Computed values

Al6CoNb4Pt in #164 by r2SCAN -> mass per unit volume 7.214 g/cm3, mean NN distance 2.562 Å, lattice parameter along the a axis 5.155 Å, lattice parameter c 7.876 Å, average nearest-neighbor distance around Co (CN = 6) 2.422 Å, average nearest-neighbor distance around Pt (CN = 6) 2.536 Å
FePt12V3 in #123 by r2SCAN -> C13 198.9 GPa, C33 356.9 GPa, C44 134.5 GPa, highest spin magnetic moment among all atomic sites 3.634 μB, Poisson's ratio (Voigt–Reuss–Hill average) 0.310
BaO3Sn2 (100) surface in #74, 9.2 Å slab by MS-B86bl -> CBM depth below vacuum 3.07 eV
Zr2Ta6Rh in Immm by HSE06 -> cell volume per atom 18.3 Å³/atom
WTe2 in P-6m2, sheet, 2 layers by HISS+SOC -> computed minimum vertical band gap 1.071 eV
Hf2SSe3 in P21/m, sheet, 1 layer by HSE06+D3(BJ) -> computed energy gap 1.46 eV [observed: bulk Hf2SSe3 (alloy, P-3m1): band gap = 1.35 eV (300 K, optical absorption edge)]
HfSiTa (100) surface in #129, 7.6 Å slab by HISS -> vacuum work function 4.31 eV
Ga3Mg4Pt2 (001) surface in #12, 10.9 Å slab by r2SCAN -> specific surface energy 1.04 J/m²
H5MgRb3 in #140, Au at the Mg position (Au(Mg)), 1 of 4 replaced by PBEsol+D3 -> computed largest Eg near the Fermi energy 1.163 eV, computed occupied-unoccupied gap 0.212 eV
Pb4Sn4Se2TeS5 in Pm by HSE06 (remark: doubtful: it includes the strain energy of another functional's geometry) -> energy of mixing ΔE_mix (reference states: Pb2Sn2SeTe3 and Pb2Sn2SeS3, both in space group R3m) 10.49 meV/atom
BaPt2As2 in I4/mmm, neutral Pt vacancy (4-fold site), 30-atom cell by HSE12 -> DOS within ~0.4 eV of EF 0.245 states/eV per atom
Mo2STe3 in #187, neutral missing Mo atom (v(Mo)) (site 2 of 3), pure-element reservoirs, 36-atom supercell by rVV10 -> E_form 2.82 eV
AlMnSi in #62 by PET-OMat-S (machine-learned potential) (remark: without LO-TO splitting) -> highest Γ-point phonon frequency 503 1/cm
Rh3InGaS2 in R-3m by rev-vdW-DF2 -> DOS within ~0.4 eV of EF 0.433 states/eV per atom
Co3Ga4Mn (110) surface in #123, 5.9 Å slab by HSE06 (remark: doubtful: it includes the strain energy of another functional's geometry) -> specific surface energy 0.89 J/m²
C5Mo4SiW2 in #156 by HSE06 -> DOS within ~0.4 eV of EF 0.247 states/eV per atom
ScIn3Ga4N8 in Pm, Hg substituting for In (site 2 of 3), 1 in 6 by r2SCAN -> lattice parameter along the a axis 5.868 Å, length of lattice vector b 3.343 Å, lattice parameter c 10.88 Å, mean dopant–neighbour distance over the 4 closest atoms 2.234 Å, ΔV_atom/V_atom 0.554 %
HfO6ScTa in #102 by MS0 -> computed minimum vertical band gap 3.928 eV
BeCd3SeTe3 in #160 by HSE06 -> ΔHf -0.57 eV atom⁻¹
Ba6InMg2 in #69 by PBEsol -> DOS within ~0.2 eV of EF 1.034 states/eV per atom
Ge6Ta2Zr in #21 by r2SCAN -> average nearest-neighbor distance around Ta (CN = 10) 2.818 Å
CaIn2Ir in #63 by PET-MAD-S 1.6 (machine-learned potential) (remark: without LO-TO splitting) -> highest Γ-point phonon frequency 192 1/cm
Hf3N4 in C2/m, (001) surface, 16.2 Å film by TM -> ionization energy 5.24 eV
zinc telluride (ZnTe) in #181, (11-20) surface, 11.4 Å slab by mBEEF -> CBM depth below vacuum 4.40 eV [observed: ZnTe (F-43m): electron affinity = 3.5 eV (300 K)]